Calculated properties

| compound | space group | case | method | remark | bulk elastic modulus [GPa] | measured |
|---|---|---|---|---|---|---|
| AgCu₂Al | #225 | - | PET-OMat-S (machine-learned potential) | - | 118 | - |
| RuPdZn₂ | #25 | - | PET-MAD-S 1.6 (machine-learned potential) | - | 161 | - |
| Fe₂CoNi | #123 | - | MEAM (force field) | - | 196 | - |
| Lu₂ScAlO₆ | #123 | - | MACE-MPA-0 (machine-learned potential) | - | 183 | - |
| KN₃ | #123 | - | PET-OMAD-S (machine-learned potential) | - | 23 | KN3 (I4/mcm): bulk modulus = 18.6 GPa |
| Cu2ZnTiS4 | I-42m | - | PET-OMAD-S (machine-learned potential) | - | 86 | - |
| cubic perovskite CsMnF₃ | - | - | CHGNet 0.3.0 (machine-learned potential) | - | 64 | - |
| Zn₅SSe₃Te | #44 | - | PET-OMAD-S (machine-learned potential) | - | 62 | - |
| ScAuO2 | R-3m | at 10 GPa | PBEsol | - | 194 | - |
| SnSi₄C₅ | #160 | - | PET-MAD-S 1.6 (machine-learned potential) | - | 194 | - |
| B2 YAu | #221 | - | CHGNet 0.3.0 (machine-learned potential) | - | 77 | - |
| Li₂Be₂AsSb | #187 | - | PBEsol | - | 45 | - |
| Tl₂BiSbTe₄ | #12 | - | PET-OMat-S (machine-learned potential) | - | 27 | - |
| Hf₂ZrCN₂ | #44 | - | PET-OMAD-S (machine-learned potential) | - | 242 | - |
| Zn₄SSe₂Te | #156 | - | Stillinger-Weber (force field) | - | 85 | - |
| Sn₂Ge₃SiN₈ | #8 | - | PBEsol | - | 215 | - |
| FeAg₃ | #221 | - | PBE | not the ground state | 98 | - |
| In3PAs2 | P3m1 | - | MACE-MPA-0 (machine-learned potential) | - | 58 | - |
| TaTiSi₂ | #26 | - | PET-OMat-S (machine-learned potential) | - | 174 | - |
| Mg4ZnO5 | R-3m | - | SevenNet-l3i5+D3(BJ) (machine-learned potential) | - | 154 | - |
| bcc Cr | - | - | MEAM (force field) | - | 191 | bulk modulus = 160.2 GPa |
| wurtzite LiBr | - | - | PBE+D3(BJ) | - | 22 | LiBr (Fm-3m): bulk modulus = 23.5 GPa (ultrasonic) |
| Y₃ScIn₄B₄N₁₂ | #156 | - | PET-MAD-S 1.6 (machine-learned potential) | - | 88 | - |
| Sc₃InAlN₅ | #160 | - | MACE-MPA-0 (machine-learned potential) | - | 200 | - |
| Ca₂SnO₄ | #14 | - | PBEsol | - | 40 | Ca2SnO4 (orthorhombic Pb2PtO4-type, Pbam): bulk modulus = 125 GPa (300 K, high-pressure synchrotron powder XRD) |
| Al₂AsBi | #156 | - | PET-OMat-S (machine-learned potential) | - | 48 | - |
| PtGe₂ | #58 | - | PBEsol | - | 133 | - |
| Co₄GeSi₃ | #4 | - | PET-OMat-S (machine-learned potential) | - | 175 | - |
| In₂Te₅ | #87 | - | PET-OMat-S (machine-learned potential) | - | 15 | - |
| AuAg₂Cu₂In₇ | #3 | - | PET-OMAD-S (machine-learned potential) | - | 71 | - |
| V | Im-3m | - | PBE | - | 183 | bulk modulus = 158 GPa |
| Sn | #65 | - | PBEsol | - | 54 | Sn (β (white tin), I41/amd): bulk modulus = 54.18 GPa |